{"formula": "B2O6RbTa", "sg": "Cm", "xc": "r2SCAN", "total magnetic moment per atom [μB per atom]": 0.00}
{"formula": "potassium lithium tungstate", "sg": "P6_3", "xc": "r2SCAN", "total magnetic moment per atom [μB per atom]": 0.00}
{"formula": "KBaSb", "sg": "P-62m", "xc": "HSE06", "total magnetic moment per atom [μB per atom]": 0.00}
{"formula": "Be2CLaPd2", "sg": "I4/mmm", "xc": "r2SCAN", "formation enthalpy [eV/atom]": -0.47}
{"formula": "rubidium fluoride", "sg": "F-43m", "xc": "HSE06", "calculated VBM–CBM gap [eV]": 6.58, "lab value": "RbF (NaCl structure, Fm-3m): band gap 10.3 eV"}
{"formula": "ClO3RbU", "sg": "C2/m", "xc": "HSE06", "calculated smallest valence-to-conduction band separation at the same k-point [eV]": 3.82}
{"formula": "beryllium silicon nitride", "sg": "P-4m2", "xc": "r2SCAN", "conduction-band effective mass [m₀]": 0.37}
{"formula": "AuCdYb", "sg": "P-62m", "xc": "r2SCAN", "volume [Å³/atom]": 22.9, "lab value": "AuCdYb (Pnma): volume 23.12 Å³/atom (diffraction)"}